Crystal	Symmetry	Case	measured	Method	Computed band gap [eV]
V4Fe7RhSi4	P-43m, #215	lattice fixed to that of Mn4Fe7RhSi4	-	GGA-PBEsol	0.00
SnTeS4	P-1, #2	-	-	TASK	1.43
Hf2NbAl	Cmcm, #63	-2% uniaxial strain parallel to [001]	-	r2SCAN+SOC	0.00
BiO2	C2/c, #15	-	optical gap 2.0 eV (at an unstated temperature)	GW (G0W0@r2SCAN)	2.25
Zn3P2O8	P-1, #2	-0.75% uniaxial strain parallel to [010]	-	GW (G0W0@r2SCAN)	6.09
CB4Cl6O	R3m, #160	pressure: 2 GPa	-	HSE06+D3	5.30
Y3Rh2LiIn3	P-62m, #189	-	-	v2-sregTM	0.00
Ba4NiBiO8	Cmmm, #65	+4.5% strain along [001], no Poisson relaxation	-	GGA-PBEsol	0.00